First-principles data

- BaMnPbBi (Imm2), +2.4% uniaxial strain along [001]: DFT-PBEsol density of states within about 0.2 eV of the Fermi level 0.596 states/eV per atom, largest spin moment on one atom 3.956 μB
- Mg2AuAg (Fm-3m), -3% biaxial strain in the (111) plane: DFT-PBE density of states within about 0.2 eV of the Fermi level 0.271 states/eV per atom, mean Fermi velocity 12.57 10⁵ m/s, mean in-plane stress, positive in tension -5.301 GPa
- Cu3Mn (Pmmm), on the lattice of Cu3Zn: DFT-PBE density of states within about 0.2 eV of the Fermi level 0.539 states/eV per atom, mean Fermi velocity 4.787 10⁵ m/s, spin polarisation near the Fermi level -48.56 %, largest spin moment on one atom 3.416 μB
- omega-Zr: DFT-PBE density of states within about 0.2 eV of the Fermi level 0.971 states/eV per atom, mean Fermi velocity 3.173 10⁵ m/s, shear modulus (Hill average) 44.79 GPa, Young's modulus (Hill average) 116.2 GPa, elastic constant C11 164.8 GPa, elastic constant C12 72.11 GPa; vs experiment: shear modulus 45.1 GPa (ultrasonic interferometry at 6.9-10.9 GPa), Young's modulus 118.3 GPa (ultrasonic velocities)